PbCdSn2Se4 (P2/m, monoclinic) (uniaxial strain ∥ [100]: +1.5%) was studied in r2SCAN, where its lattice constant a equals 7.411 Å, its lattice constant b equals 4.221 Å, its lattice constant c equals 7.306 Å, its density equals 6.732 g/cm³, its mean distance to the nearest neighbour equals 2.964 Å and its shortest distance from Sn to its first shell of neighbours equals 2.960 Å.
Within r2SCAN, Y2TeSeF2 (C2/m) is found to have a lattice constant a of 18.96 Å, a lattice constant b of 4.099 Å, a lattice constant c of 7.107 Å, a density of 5.126 g/cm³, a mean distance to the nearest neighbour of 2.635 Å and a β of the conventional cell of 97.74 °.
Within PBEsol, AuIn2Sn2Sb (R-3m, rhombohedral) is found to have a lattice constant a of 5.377 Å, a lattice constant c of 17.96 Å, a density of 8.705 g/cm³ and a mean distance to the nearest neighbour of 2.877 Å.
BaV2F6 (P-31m, trigonal) was studied in r2SCAN (remark: not the ground state), where its lattice constant a equals 5.522 Å, its lattice constant c equals 5.526 Å, its density equals 4.019 g/cm³ and its mean distance to the nearest neighbour equals 2.141 Å.
TaNbCu3Al3 (P4mm, tetragonal) (biaxial ε∥ = +3%, (001) plane) was studied in r2SCAN, where its lattice constant a equals 3.960 Å, its lattice constant c equals 7.651 Å, its density equals 7.548 g/cm³, its mean distance to the nearest neighbour equals 2.653 Å, its shortest distance from Cu to its first shell of neighbours equals 2.571 Å and its longest distance from Cu to its first shell of neighbours equals 2.883 Å.
Within r2SCAN+rVV10, Pt3Se4Te2 (P-3m1, trigonal) is found to have a lattice constant a of 3.831 Å, a lattice constant c of 16.06 Å, a density of 9.406 g/cm³ and a mean distance to the nearest neighbour of 2.571 Å.
Within r2SCAN, LiTiRuSb (F-43m, cubic) is found to have a lattice constant a of 6.242 Å, a density of 7.582 g/cm³ and a mean distance to the nearest neighbour of 2.703 Å.
Within r2SCAN, TiSi2C3 (I-4m2) (+0.75% uniaxial strain along [001]) is found to have a lattice constant a of 3.145 Å, a lattice constant c of 13.71 Å, a density of 3.430 g/cm³, a mean distance to the nearest neighbour of 1.920 Å, a shortest distance from Ti to its first shell of neighbours of 2.026 Å and a longest distance from Ti to its first shell of neighbours of 2.026 Å.
Within r2SCAN, In2SbGaAlAs5 (Cm) (+1.5% uniaxial strain along [001]) is found to have a lattice constant a of 21.04 Å, a lattice constant b of 4.155 Å, a lattice constant c of 6.266 Å, a density of 5.080 g/cm³, a mean distance to the nearest neighbour of 2.519 Å and a shortest distance from Al to its first shell of neighbours of 2.441 Å.
Ga2AlN2P (P3m1, trigonal) (biaxial ε∥ = -1%, (11-20) plane) was studied in r2SCAN, where its lattice constant a equals 3.342 Å, its lattice constant c equals 8.371 Å, its density equals 4.587 g/cm³, its mean distance to the nearest neighbour equals 2.002 Å, its shortest distance from Ga to its first shell of neighbours equals 1.943 Å and its longest distance from Ga to its first shell of neighbours equals 2.022 Å.
Within r2SCAN, CdZn4Te5 (P3m1, trigonal) (biaxial ε∥ = -2%, (0001) plane) is found to have a lattice constant a of 4.281 Å, a lattice constant c of 36.55 Å, a density of 5.793 g/cm³, a mean distance to the nearest neighbour of 2.648 Å, a shortest distance from Cd to its first shell of neighbours of 2.763 Å and a longest distance from Cd to its first shell of neighbours of 2.809 Å.
Within r2SCAN, Al2AsSb (P-4m2, tetragonal) (biaxial ε∥ = -1.2%, (001) plane) is found to have a lattice constant a of 4.142 Å, a lattice constant c of 6.002 Å, a density of 4.042 g/cm³, a mean distance to the nearest neighbour of 2.525 Å, a shortest distance from Sb to its first shell of neighbours of 2.627 Å and a longest distance from Sb to its first shell of neighbours of 2.627 Å.
ScMoN3 (Ama2, orthorhombic) (biaxial ε∥ = +4.5%, (100) plane) was studied in HSE06, where its lattice constant a equals 3.453 Å, its lattice constant b equals 14.93 Å, its lattice constant c equals 5.299 Å, its density equals 4.448 g/cm³, its mean distance to the nearest neighbour equals 1.896 Å and its shortest distance from N to its first shell of neighbours equals 1.771 Å.
Zr2N2Se (P63/mmc, hexagonal) (biaxial ε∥ = -1%, (0001) plane) was studied in HSE06, where its lattice constant a equals 3.601 Å, its lattice constant c equals 13.30 Å, its density equals 6.436 g/cm³, its mean distance to the nearest neighbour equals 2.279 Å, its shortest distance from Zr to its first shell of neighbours equals 2.124 Å and its longest distance from Zr to its first shell of neighbours equals 2.181 Å. When unstrained Zr2N2Se (P63/mmc) is measured, a = 3.64, c = 13.164 Å.
Hf2CrN3 (Immm, orthorhombic) (biaxial ε∥ = +1.5%, (001) plane) was studied in r2SCAN, where its lattice constant a equals 3.172 Å, its lattice constant b equals 4.547 Å, its lattice constant c equals 9.268 Å, its density equals 11.20 g/cm³, its mean distance to the nearest neighbour equals 2.183 Å and its shortest distance from Cr to its first shell of neighbours equals 2.183 Å.
Within HSE06, LiCuGa2Se2S2 (C2, monoclinic) (biaxial ε∥ = +2.4%, (010) plane) is found to have a lattice constant a of 8.028 Å, a lattice constant b of 10.46 Å, a lattice constant c of 5.662 Å, a density of 4.196 g/cm³, a mean distance to the nearest neighbour of 2.359 Å and a longest distance from Ga to its first shell of neighbours of 2.418 Å.
Within HSE06, CuSn2GaO4 (C2/m, monoclinic) (uniaxial strain ∥ [001]: +1%) is found to have a lattice constant a of 11.88 Å, a lattice constant b of 3.234 Å, a lattice constant c of 6.206 Å, a density of 6.221 g/cm³, a mean distance to the nearest neighbour of 1.960 Å and a shortest distance from Ga to its first shell of neighbours of 1.916 Å.
CuAgGa2Br8 (C2, monoclinic) was studied in r2SCAN, where its lattice constant a equals 8.429 Å, its lattice constant b equals 10.67 Å, its lattice constant c equals 8.497 Å, its density equals 4.130 g/cm³, its mean distance to the nearest neighbour equals 2.387 Å and its β of the conventional cell equals 90.05 °.
AlIn3P2AsSb (P1, triclinic) (uniaxial strain ∥ [010]: -1%) was studied in HSE06, where its lattice constant a equals 6.027 Å, its lattice constant b equals 5.952 Å, its lattice constant c equals 7.316 Å, its density equals 4.863 g/cm³, its mean distance to the nearest neighbour equals 2.495 Å and its shortest distance from As to its first shell of neighbours equals 2.487 Å.
Within r2SCAN, SiC (I212121, orthorhombic) (biaxial ε∥ = -1%, (001) plane) is found to have a lattice constant a of 4.334 Å, a lattice constant b of 4.432 Å, a lattice constant c of 9.031 Å, a density of 3.071 g/cm³, a mean distance to the nearest neighbour of 1.792 Å and a shortest distance from Si to its first shell of neighbours of 1.919 Å. Experiment gives unstrained SiC (mixed 4H and 6H, P63mc) a density of 3.21 g/cm³ (ceramic, sintered with 1.5 wt% C added, about 0.6 wt% O in powder).
Te2Se (R3m) (-1.2% biaxial strain in the (0001) plane) was studied in r2SCAN+D3(BJ), where its lattice constant a equals 4.014 Å, its lattice constant c equals 19.58 Å, its density equals 6.091 g/cm³, its mean distance to the nearest neighbour equals 2.886 Å, its shortest distance from Te to its first shell of neighbours equals 2.832 Å and its longest distance from Te to its first shell of neighbours equals 2.993 Å.
Within PBEsol, delafossite AgInO2 is found to have a lattice constant a of 3.275 Å, a lattice constant c of 18.83 Å, a density of 7.253 g/cm³, a mean distance to the nearest neighbour of 2.093 Å, a shortest distance from In to its first shell of neighbours of 2.174 Å and a longest distance from In to its first shell of neighbours of 2.174 Å. In experiments on AgInO2 (R-3m), a = 3.277, c = 18.887 Å (3-layer polytype, powder XRD).
Within r2SCAN, Cu2GeSSe2 (Cmc21, orthorhombic) is found to have a lattice constant a of 11.58 Å, a lattice constant b of 6.660 Å, a lattice constant c of 6.350 Å, a density of 5.287 g/cm³ and a mean distance to the nearest neighbour of 2.300 Å.
Within r2SCAN, GaAlNP (P3m1, trigonal) (uniaxial strain ∥ [11-20]: -1.5%) is found to have a lattice constant a of 3.500 Å, a lattice constant c of 11.48 Å, a density of 3.900 g/cm³, a mean distance to the nearest neighbour of 2.040 Å, a shortest distance from Ga to its first shell of neighbours of 2.079 Å and a longest distance from Ga to its first shell of neighbours of 2.354 Å.
Al2PAs (P3m1, trigonal) (biaxial ε∥ = -1.2%, (0001) plane) was studied in r2SCAN, where its lattice constant a equals 3.885 Å, its lattice constant c equals 6.502 Å, its density equals 3.124 g/cm³, its mean distance to the nearest neighbour equals 2.384 Å, its shortest distance from P to its first shell of neighbours equals 2.374 Å and its longest distance from P to its first shell of neighbours equals 2.376 Å.
Within HSE06, InAlPAs (Cm, monoclinic) is found to have a lattice constant a of 13.55 Å, a lattice constant b of 4.089 Å, a lattice constant c of 7.083 Å, a density of 4.256 g/cm³, a mean distance to the nearest neighbour of 2.439 Å and a β of the conventional cell of 99.99 °.
Within HSE06, ilmenite-type ZnTiO3 (R-3) is found to have a lattice constant a of 5.067 Å, a lattice constant c of 13.91 Å, a density of 5.192 g/cm³, a mean distance to the nearest neighbour of 1.897 Å and a mean distance from Zn to its 6 nearest neighbours of 2.137 Å. Experiment gives it a = 5.077, c = 13.92 Å (ecandrewsite (ilmenite type), powder) and a density of 5.16 g/cm³.
Within HSE06, Co2SbAsS2 (P21) (+2% uniaxial strain along [001]) is found to have a lattice constant a of 5.673 Å, a lattice constant b of 5.675 Å, a lattice constant c of 5.810 Å, a density of 6.723 g/cm³, a mean distance to the nearest neighbour of 2.318 Å and a shortest distance from Sb to its first shell of neighbours of 2.441 Å.
Within r2SCAN+D3(BJ), CTe2 (Pa-3, cubic) (at 1.5 GPa) is found to have a lattice constant a of 7.232 Å, a density of 4.693 g/cm³, a mean distance to the nearest neighbour of 1.902 Å, a shortest distance from Te to its first shell of neighbours of 1.902 Å, a longest distance from Te to its first shell of neighbours of 1.902 Å and a change in volume of -12.56 %.
BaAu2Sn2 (P21/m, monoclinic) was studied in r2SCAN, where its lattice constant a equals 4.880 Å, its lattice constant b equals 4.825 Å, its lattice constant c equals 11.18 Å, its density equals 9.699 g/cm³, its mean distance to the nearest neighbour equals 2.921 Å and its β of the conventional cell equals 91.14 °.
OsTlOCl4 (C2/m, monoclinic) (biaxial ε∥ = +3%, (100) plane) was studied in r2SCAN+rVV10, where its lattice constant a equals 11.62 Å, its lattice constant b equals 3.793 Å, its lattice constant c equals 7.516 Å, its density equals 5.911 g/cm³, its mean distance to the nearest neighbour equals 2.332 Å and its shortest distance from Os to its first shell of neighbours equals 1.896 Å.
EuOH (R-3m, rhombohedral) (biaxial ε∥ = -4.5%, (0001) plane) was studied in PBEsol, where its lattice constant a equals 3.645 Å, its lattice constant c equals 19.44 Å, its density equals 7.528 g/cm³, its mean distance to the nearest neighbour equals 2.247 Å, its shortest distance from O to its first shell of neighbours equals 2.194 Å and its longest distance from O to its first shell of neighbours equals 2.415 Å.